First-principles data

DFT (PBEsol) gives monoclinic silver carbonate (+1.5% biaxial strain parallel to (100)) a maximum distance from Ag to its first-shell neighbors of 2.429 angstrom and a strain along the (100) plane normal of -1.575 %.
PET-OMat-S (machine-learned potential) predicts that CrVO4-type PVO4 (-2.25% biaxial strain parallel to (001)) has an atomic volume of 11.0 Å3/atom. In experiments on unstrained PVO4 (Cmcm), the volume is 10.65 Å³/atom (diffraction).
DFT (PBEsol) gives cubic CuZr2Se4 [Fd-3m] (-0.5% biaxial strain parallel to (110)) a density ρ of 5.966 g/cm³, a mean NN distance of 2.442 angstrom, a shortest Se–X distance (X in the first shell) of 2.344 angstrom, a maximum distance from Se to its first-shell neighbors of 2.345 angstrom and a strain along the (110) plane normal of 0.612 %.
RPBE predicts that TaSSe [P-6m2] (remark: doubtful) has a N(E) within ~0.4 eV of EF of 0.636 states/eV per atom.
Stillinger-Weber (force field) predicts that a two-dimensional (2D) nanosheet of ordered W0.5Mo0.5S2 (remark: without LO-TO splitting) has a highest-frequency Γ mode without LO–TO splitting of 498 1/cm.
r2SCAN meta-GGA predicts that hexagonal Ge3P4 [P6_3/m] has a density ρ of 3.441 g/cm³, a mean NN distance of 2.333 angstrom, a unit-cell parameter a of 10.00 angstrom, a unit cell dimension c of 3.809 angstrom and a mean P-site bond distance (CN = 3) of 2.344 angstrom.
r²SCAN+rVV10 predicts that monoclinic ordered In0.625Ga0.375Te0.375Se0.625 [Cm] (remark: doubtful: it includes the strain energy of another functional's geometry) has a ΔEf of -0.53 eV atom⁻¹.
DFT (PBE) gives Hf4AlN3 [P63/mmc] a density ρ of 11.85 g/cm³, a mean NN distance of 2.334 angstrom, a unit-cell parameter a of 3.196 angstrom, a unit cell dimension c of 24.81 angstrom and an average distance from the Hf site to its first coordination shell of 2.259 angstrom.
rVV10 gives orthorhombic ordered Sn0.625Ge0.375O [Imm2] ((001) biaxial strain, ε∥ = +2.25%, ε⊥ = 0) a total energy per atom referenced to zero strain of 9.347 meV atom⁻¹ and an average in-plane stress (tensile positive) of 3.614 GPa.
DFT (PBE) predicts that triclinic AlTaO4 (aluminum tantalate) [P1] has an atomic volume of 12.9 Å3/atom. As measured, AlTaO4 (C2/m) has a volume of 11.73 Å³/atom (diffraction).
r2SCAN meta-GGA gives SrTiO3 [R3m] a computed band gap Eg of 2.64 eV. Experiment gives SrTiO3 (cubic perovskite, Pm-3m) a band gap of 3.2 eV.
HSE06@PBE gives tetragonal ordered MgSn0.5Si0.5N2 [I-4] (-1.6% axial strain in the [001] direction) a computed band gap Eg of 3.22 eV.
DFT (PBEsol) predicts that TaSiC2 [P3m1] (+1.5% shear strain between [11-20] and [1-100]) has a N(E) within ~0.2 eV of EF of 0.482 states/eV per atom, a Fermi velocity averaged over the Fermi surface of 3.354 10⁵ m/s, a total energy per atom referenced to zero strain of 1.138 meV atom⁻¹ and a stress in shear of 1.946 GPa.
r²SCAN+rVV10 predicts that monoclinic Co2FeTe4 [C2/m] (pressurized to 10 GPa) (remark: doubtful) has an atomic volume of 17.8 Å3/atom.
DFT-LDA predicts that InSbNAs [P3m1] (on the lattice of InGaNAs) has a N(E) within ~0.2 eV of EF of 0.358 states/eV per atom.
DFT (PBEsol) predicts that monoclinic GeSn2N4 [P2_1/m] (-2% axial strain in the [001] direction) (remark: doubtful) has a directionally averaged hole effective mass (harmonic mean) of 6.035 m_0.
PET-MAD-S 1.6+D3(BJ) (machine-learned potential) gives rhombohedral ScAlO3 (scandium aluminate) [R3] ((0001) biaxial strain, ε∥ = -1.5%, ε⊥ = 0) a total energy per atom referenced to zero strain of 7.894 meV atom⁻¹ and an average in-plane stress (tensile positive) of -8.781 GPa.
PET-OMat-S (machine-learned potential) gives hexagonal Hg2La [P6/mmm] a softest optical mode frequency at q = 0 (negative if unstable) of 33.78 1/cm.
DFT (PBE) gives trigonal CuAg6Co5 [P3m1] an atomic volume of 14.6 Å3/atom.
PBE+U predicts that monoclinic NaBiTi2O6 (bismuth sodium titanate) [C2/m] (remark: doubtful: it includes the strain energy of another functional's geometry) has a relative total energy (P4/mmm phase taken as zero) of 33.96 meV atom⁻¹.
MACE-MPA-0 (machine-learned potential) predicts that ZrO2 [P42/nmc] has a softest optical mode frequency at q = 0 (negative if unstable) of -35.71 1/cm.
DFT (PBEsol) gives monoclinic Pb6S5Se [C2/m] a computed minimum direct energy gap of 0.184 eV.
DFT (PBEsol) predicts that galena (lead(II) sulfide) (R3m symmetry prior to optimization) has a K0 of 60 GPa. Measurements on it find a bulk modulus of 52 GPa.
MACE-MPA-0 (machine-learned potential) gives trigonal Li2MnF6 (lithium hexafluoromanganate(IV)) [P-31c] (+1.5% axial strain in the [0001] direction) a total energy per atom referenced to zero strain of 0.470 meV atom⁻¹ and a σ (uniaxial, tension positive) of 0.899 GPa.